Task: estimate the DFT-PBE result for Ni6MgAlC2 (space group P4/mmm).
Answer: formation energy per atom -0.2 eV/atom

Q: What does DFT-r2SCAN give for Sn2Ge3C7 (space group P3m1)?
A: The electronic density of states near the Fermi level (within about 0.4 eV) is 0.114 states/eV per atom.

Q: What does DFT (LDA) give for Al8As7Sb (space group Pm)?
A: The calculated energy band gap is 1.1 eV.

Q: What does DFT (LDA) give for In2SbBi (space group P4mm) (+2.4% biaxial strain parallel to (110))?
A: The average volume per atom is 29 A^3/atom.

Task: estimate the DFT (LDA) result for NdGeSi (space group Imma) (-4.5% biaxial strain parallel to (001)).
Answer: calculated energy band gap 0.0 eV

Q: What does GFN1-xTB (tight binding) give for Ge3Sn (space group P-4m2)?
A: The average volume per atom is 26 A^3/atom.

Task: estimate the DFT-PBEsol result for TaCo2 (space group Fd-3m).
Answer: magnetic moment per atom 0.2 Bohr magnetons per atom

Q: What does DFT-PBEsol give for La3YO6 (space group Cm)?
A: The formation energy per atom is -3.5 eV/atom.

Task: estimate the MS2 result for VN (space group P63/mmc).
Answer: average volume per atom 9 A^3/atom
In experiments on VN (Fm-3m), the volume is 8.77 Å³/atom (diffraction).

Task: estimate the PBE+D3(BJ) result for InGa5Se4S2 (space group Cm).
Answer: average volume per atom 24 A^3/atom

Q: What does DFT-PBE give for zinc-blende GaN?
A: The average volume per atom is 12 A^3/atom.
Measurements on GaN (P63mc) find a volume of 11.52 Å³/atom (diffraction).

Task: estimate the PBE+D3 result for In3P2Sb (space group P3m1).
Answer: formation energy per atom -0.2 eV/atom